r²SCAN predicts that Zr7As4O8 in #2 has a m_e* of 1.12 mₑ. PBEsol gives ordered Si1.5Ge0.5C in #156 a D_calc of 3.863 g/cm^3 and a shortest Si–neighbor distance in the first coordination shell of 1.868 angstrom. LDA gives PbS in Cmcm a volume of 24.1 A^3/atom. In the lab, PbS (Fm-3m) shows a volume of 25.86 Å³/atom (120 K, diffraction). PET-OMAD-S+D3(BJ) (machine-learned potential) gives Au5HI4 in #139 a volume of 28.3 A^3/atom. LDA predicts that Mo3InSe3 in P63/m (-3% uniaxial strain along [11-20]) has an energy relative to the unstrained structure of 2.531 meV/atom and a uniaxial normal stress (compression negative) of -1.349 GPa. PET-OMat-S (machine-learned potential) predicts that FeNi5 in #164 has an incompressibility of 175 GPa. LDA gives ZrO2 in #29 (-0.5% (001) biaxial strain) an energy relative to the unstrained structure of 0.827 meV/atom and an average of the two in-plane principal stresses (tension taken as positive) of -2.440 GPa. r²SCAN+rVV10 gives LaTaO4 in #13 (-1% axial strain in the [001] direction) a volume of 13.6 A^3/atom. When unstrained LaTaO4 (Cmc21) is measured, the volume is 13.72 Å³/atom (diffraction). PBE predicts that Sr3Au2 in #148 (+3.38% [0001]/[11-20] shear strain) has a D(E) averaged from about 0.4 eV below to about 0.4 eV above E_F of 0.660 states/eV per atom, an energy relative to the unstrained structure of 1.291 meV/atom and a shear stress component of 0.364 GPa. AM05 gives L12 TiPt3 (-1.2% (001) biaxial strain) a calculated E_g of 0.00 eV. r²SCAN predicts that RuCo4Si10 in C2/m has a volume of 12.9 A^3/atom. MACE-MPA-0 (machine-learned potential) predicts that MnCoSb4 in #10 (+1% axial strain in the [100] direction) has a volume of 21.2 A^3/atom. LDA gives a two-dimensional (2D) nanosheet of As2Se3 (+1.2% uniaxial strain along the shortest lattice vector) a lateral strain ε_lat (in-plane) of -0.519 %. PBEsol gives ordered Cs0.5Li0.5TaO3 in #123 (remark: without LO-TO splitting) a maximum zone-center phonon frequency (no LO-TO splitting) of 846 cm⁻¹. LDA gives B4NPAs2 in #25 (under an applied pressure of 3 GPa) a calculated E_g of 0.00 eV. PBE predicts that Ti2SiO6 in C2 (-3% uniaxial strain along [001]) (remark: doubtful) has a m_e* of 1.80 mₑ. PET-OMat-S (machine-learned potential) gives Fe2Co3Pt in #65 an E_form of -0.03 eV/atom. PBEsol gives ordered Hf0.5Zr0.5GeO4 in #3 (+1% (100) biaxial strain) a volume of 12.3 A^3/atom. LDA gives MoNi3 in #59 (remark: doubtful: it includes the strain energy of another functional's geometry) an E_form of -0.14 eV/atom. PBEsol predicts that ordered Mg0.25Cd0.5Hg0.25Te in #8 (+2.4% axial strain in the [001] direction) has a m_e* of 0.06 mₑ. PBEsol predicts that Sc2V2PdCu in #123 has a D(E) averaged from about 0.2 eV below to about 0.2 eV above E_F of 0.843 states/eV per atom. PET-OMAD-S (machine-learned potential) gives ordered Ta0.2Nb0.8N in #187 a volume of 10.7 A^3/atom. r²SCAN predicts that 3R-ScAgO2 has a calculated direct gap E_g,dir of 3.230 eV. MACE-MPA-0 (machine-learned potential) gives Ti5SiC6 in #157 an incompressibility of 175 GPa. PBEsol predicts that D022 NbAl3 in #139 (+2.4% axial strain in the [001] direction) has a D(E) averaged from about 0.2 eV below to about 0.2 eV above E_F of 0.141 states/eV per atom, an energy relative to the unstrained structure of 7.166 meV/atom and a uniaxial normal stress (compression negative) of 6.210 GPa. PBEsol predicts that GeBiSbTe4 in C2/m (-0.8% biaxial strain in the (001) plane) has a d_max from Sb to its first coordination shell of 3.232 angstrom and a strain perpendicular to the (001) plane of 0.882 %. PBEsol+D3 predicts that cubic perovskite BaGeO3 (C2/m starting geometry) (remark: doubtful: it includes the strain energy of another functional's geometry) has an E_form of -2.28 eV/atom. PBE gives Pb2TiMnO6 in P4/mmm (+1% biaxial strain in the (001) plane) a magnetic moment per atom of 0.30 μB per atom. PET-OMat-S (machine-learned potential) gives La2PtSi6 in Amm2 a volume of 20.6 A^3/atom. PBEsol gives a two-dimensional (2D) nanosheet of ordered In0.5Ga0.5Se (+1.2% equibiaxial in-plane strain) a mean distance to the closest neighbouring atom of 2.564 angstrom, a vertical distance between the top and bottom atoms of 5.050 angstrom, a shortest Ga–neighbor distance in the first coordination shell of 2.514 angstrom and a d_max from Ga to its first coordination shell of 2.608 angstrom. PET-OMat-S+D3(BJ) (machine-learned potential) gives Pd3Nb2Se8 in #55 a volume of 21.6 A^3/atom. PBEsol predicts that MgGa2S2Se2 in #5 (under biaxial strain of +2.25% in the (001) plane, other dimensions fixed) has a directionally averaged hole effective mass (harmonic mean) of 0.591 mₑ and an average of the two in-plane principal stresses (tension taken as positive) of 1.984 GPa.